Calculated properties

defect chalcopyrite cadmium selenogallate in I-4, +2% biaxial strain in the (110) plane
functional: DFT (r2SCAN)
lattice constant c: 11.03 Å
density: 5.023 g/cm³
mean distance to the nearest neighbour: 2.463 Å
shortest distance from Cd to its first shell of neighbours: 2.665 Å
longest distance from Cd to its first shell of neighbours: 2.684 Å
strain normal to the (110) plane: -1.296 %
measured: unstrained CdGa2Se4 (I-4): a = 5.743, c = 10.756 Å (structure refinement); unstrained CdGa2Se4 (defect chalcopyrite, I-4): density 5.32 g/cm³

BaCrSb2 in I4/mmm, +1.2% uniaxial strain along [100]
functional: DFT (PBE)
lattice constant c: 24.88 Å
density: 5.917 g/cm³
mean distance to the nearest neighbour: 3.042 Å
shortest distance from Sb to its first shell of neighbours: 2.744 Å
longest distance from Sb to its first shell of neighbours: 3.125 Å
mean transverse strain: -0.404 %

Ba2ZrTiO6 in P4/mmm, -0.8% biaxial strain in the (100) plane
functional: DFT (PBEsol)
lattice constant c: 4.073 Å
density: 6.290 g/cm³
mean distance to the nearest neighbour: 2.166 Å
shortest distance from Zr to its first shell of neighbours: 2.037 Å
longest distance from Zr to its first shell of neighbours: 2.097 Å
strain normal to the (100) plane: 0.518 %

Bi3Se4 in R-3m, -0.8% uniaxial strain along [1-100]
functional: PBE+D3(BJ)
lattice constant c: 36.70 Å
density: 7.894 g/cm³
mean distance to the nearest neighbour: 2.905 Å
shortest distance from Se to its first shell of neighbours: 2.856 Å
longest distance from Se to its first shell of neighbours: 3.153 Å
mean transverse strain: 0.449 %
measured: unstrained Bi3Se4 (rhombohedral, related to tetradymite, R-3m): a = 4.23, c = 40.5 Å (hexagonal axes, electron diffraction)